Computed values

With GGA-PBE, we obtain for tetragonal SrZrO3 (I4/mcm) a ΔE_f of -3.31 eV per atom. Measurements on SrZrO3 (orthorhombic perovskite, Pnma) find a formation enthalpy of -1768 kJ/mol (powder, 298.15 K, emf third-law analysis combined with binary oxide data).

With PET-OMat-S (machine-learned potential), we obtain for Pb2Th (P4/nmm, tetragonal) (remark: without LO-TO splitting) a highest-frequency Γ mode without LO–TO splitting of 110 cm⁻¹.

With MACE-MPA-0 (machine-learned potential), we obtain for MgCu2SiO4 (P-3m1, trigonal) a lowest Γ-point phonon frequency excluding acoustic modes (imaginary reported as negative) of 77.87 cm⁻¹.

Calculations on Al2GaIn3N6 (Cm, monoclinic) (uniaxially strained by -3% along [100]) with GGA-PBEsol yield a total energy per atom referenced to zero strain of 7.623 meV/atom and an axial stress under uniaxial loading (tensile positive) of -5.958 GPa.

With GW (G0W0@PBE), we obtain for wurtzite LiBr (P63mc) a calculated minimum direct band gap of 7.492 eV. As measured, LiBr (NaCl structure, Fm-3m) has a band gap of 7.6 eV.

With GGA-PBEsol, we obtain for Ni6Ir2GeSi7 (Pm, monoclinic) a calculated band gap of 0.00 eV.

With GGA-PBE, we obtain for Li2Si2O5 (Ccc2, orthorhombic) a m_e* of 0.55 m0.

Calculations on a 2D sheet of TiZrPtS6 (biaxially strained in plane by +0.75%) with PBE+SOC yield a m_e* of 1.00 m0.

Calculations on HfNiGe (F-43m) (+2% biaxial strain in the (001) plane, other dimensions held) with MACE-MPA-0+D3(BJ) (machine-learned potential) yield a lowest Γ-point phonon frequency excluding acoustic modes (imaginary reported as negative) of 169.5 cm⁻¹.

With GGA-PBE, we obtain for Re3Mn3In2C2 (P-4m2) (-4.5% biaxial strain in the (001) plane, other dimensions held) (remark: not the ground state) a density of electronic states g(E) within roughly 0.2 eV on either side of the Fermi level of 0.830 states/eV per atom, a DOS spin polarization near E_F of -1.91 % and a highest spin moment of any atom of 1.813 μ_B.

Calculations on YPaO4 (I41/amd) (+4.5% biaxial strain in the (001) plane) with r2SCAN+D3(BJ) yield a lowest Γ-point phonon frequency excluding acoustic modes (imaginary reported as negative) of 98.07 cm⁻¹, a mean clamped-ion dielectric constant of 5.063, an isotropically averaged refractive index n(λ → ∞) of 2.250 and a birefringence (n_e − n_o) of -0.009.

With PET-OMat-S (machine-learned potential), we obtain for thortveitite-type Mg2As2O7 (C2/m, monoclinic) (uniaxially strained by -2% along [100]) a total energy per atom referenced to zero strain of 1.434 meV/atom and an axial stress under uniaxial loading (tensile positive) of -1.830 GPa.